First-principles data

[HSEsol] BaSrCdAs2 [Cmc21], (100) surface, 6.7 Å film (remark: doubtful: it includes the strain energy of another functional's geometry): surface energy = 0.89 J/m2
[PET-OMat-S (machine-learned potential)] Sn7GeS2Se4Te2 [I4mm]: max. Γ phonon freq. (computed cell) = 212.9 1/cm
[PET-MAD-S 1.6 (machine-learned potential)] Ti2NbAl9 [Immm]: compression modulus = 106 GPa
[HSE06] Mo2WPt6Cu3 [Cmmm]: formation enthalpy = -0.32 eV per atom
[PBEsol] AlAu4ScMg2 [R-3m], neutral antisite scandium on the magnesium sublattice (ScMg), 32-atom cell, from the pure elements: defect formation energy = -0.57 eV
[BLYP+D3(BJ)] Ga2SrO4 [Ama2], nitrogen substituting for oxygen (NO) (site 1 of 3), 1 in 24: calculated largest energy gap near the Fermi level = 1.970 eV, calculated energy separation between the highest filled and lowest empty states = 0.602 eV [lab value: undoped Ga2SrO4 (phase not stated): optical gap = 4.7 eV (optical absorption)]
[HSE06] Ga2SeTe2 [Cm], Bi substituting for Te, 1 in 14: calculated largest energy gap near the Fermi level = 1.510 eV, calculated energy separation between the highest filled and lowest empty states = 0.000 eV [lab value: undoped Ga2SeTe2 (defect zincblende with ordered vacancy planes, F-43m): band gap = 1.22 eV (optical transmission and reflectance)]
[DD-RSH-CAM] VAlO4 [P2/c]: calculated largest energy gap near the Fermi level = 3.847 eV, calculated energy separation between the highest filled and lowest empty states = 3.847 eV
[EAM (force field)] CuPt2Mo [P4/mmm]: second-order elastic constant C44 = 74.35 GPa, Poisson's ratio (Hill) = 0.388, vL (polycrystal) = 4.024 km/s, shear sound speed (polycrystalline) = 1.723 km/s, Debye temperature from elastic wave velocities = 238.7 K
[r2SCAN+D3(BJ)] Sr2N2I [C2/c]: near-Fermi-level density of states (DOS, window half-width ≈ 0.4 eV) = 0.401 states/eV per atom
[HSEsol] Mg2SeTe [P4/mmm], (110) surface, 11.4 Å film: calculated minimum direct band gap = 1.880 eV
[HSE06] AuKBr3 [C2/m], (100) slab, 21.5 Å film: calculated E_gap = 1.15 eV
[r2SCAN] AuRu2Ti3 [P4/mmm], neutral gold monovacancy (VAu), 24-atom cell: near-Fermi-level density of states (DOS, window half-width ≈ 0.4 eV) = 0.700 states/eV per atom
[PBEsol] Ti2MgC [R-3m]: near-Fermi-level density of states (DOS, window half-width ≈ 0.2 eV) = 0.549 states/eV per atom, average Fermi velocity = 2.574 10⁵ m/s
[PBEsol] La2PdIn2 [C2/m], (010) surface, 8.0 Å film: surface energy = 0.95 J/m2
[TM] Ge5Te6 [C2/m]: near-Fermi-level density of states (DOS, window half-width ≈ 0.4 eV) = 0.469 states/eV per atom
[PET-OMat-S (machine-learned potential)] MoWSeTe3 [P-6m2], vanadium substituting for tungsten (next to 6 Te), 1 in 6 (remark: doubtful: it includes the strain energy of another functional's geometry): substitutional energy = -0.74 eV
[LDA] beta-LaS2, (100) slab, 12.1 Å film: calculated minimum direct band gap = 0.907 eV
[PBEsol] WRh5 [Amm2], (010) surface, 5.4 Å film: surface energy = 3.14 J/m2
[PET-OMat-S (machine-learned potential)] Cd5S3Te2 [Imm2] (remark: without LO-TO splitting): maximum zone-center phonon frequency (no LO-TO splitting) = 273 1/cm
[r2SCAN+D3(BJ)] TaPtSe3Te [Cm], sheet, 1 layer: calculated E_gap = 0.00 eV
[HSE06] CoPS [P2_1/c], (010) slab, 13.4 Å film: calculated minimum direct band gap = 0.971 eV
[PBEsol] Pd2Pt3Mg2 [C2/m], copper substituting for platinum (CuPt) (next to 3 Mg, 5 Pd and 4 Pt), 1 in 12: lattice parameter along the a axis = 8.560 Å, cell parameter along the b axis = 3.985 Å, c-axis lattice parameter = 6.256 Å, ⟨d⟩ from the doped site to its 12 NNs = 2.736 Å, relative change in volume per atom = -0.681 %
[LDA] AlB2-type VB2 [P6/mmm]: near-Fermi-level density of states (DOS, window half-width ≈ 0.4 eV) = 0.381 states/eV per atom
[r2SCAN] AlRh5Mg2B2 [P4/mbm], gallium substituting for boron (GaB), 1 in 8: lattice parameter along the a axis = 9.374 Å, c-axis lattice parameter = 2.947 Å, ⟨d⟩ from the doped site to its 6 NNs = 2.340 Å, relative change in volume per atom = 2.469 %
[mBEEF] HgCs2F6 [Fm-3m], (110) slab, 6.4 Å film: calculated E_gap = 0.00 eV
[LDA] CuY2Ge6 [Amm2], (010) slab, 8.0 Å film: near-Fermi-level density of states (DOS, window half-width ≈ 0.2 eV) = 0.374 states/eV per atom
[r2SCAN] Ta3Mn [P4/mmm]: lattice parameter along the a axis = 3.125 Å, c-axis lattice parameter = 6.618 Å, calculated density = 15.36 g/cc, mean nearest-neighbor separation = 2.717 Å, minimum distance between any two atoms = 2.671 Å
[TM] GaZnIr2 [Fm-3m], silicon substituting for gallium (SiGa), 1 in 8: near-Fermi-level density of states (DOS, window half-width ≈ 0.4 eV) = 0.268 states/eV per atom
[DD-r2SCANH] chalcopyrite MgGeP2: calculated largest energy gap near the Fermi level = 2.286 eV, calculated energy separation between the highest filled and lowest empty states = 2.286 eV [lab value: MgGeP2 (sphalerite, F-43m): band gap = 2.0 eV]
[PET-OMat-S (machine-learned potential)] Zr2N2Se [P63/mmc]: formation enthalpy = -1.69 eV per atom
[LDA] Cu2Mg2Ca3As4 [P-3m1], scandium substituting for calcium (ScCa) (9-fold site), 1 in 9 (remark: doubtful: the moment doesn't fit the electron count, so bands are partly filled on this k-mesh): total spin magnetic moment of the cell = 0.573 μ_B, largest local spin magnetic moment μ_spin = 0.320 μ_B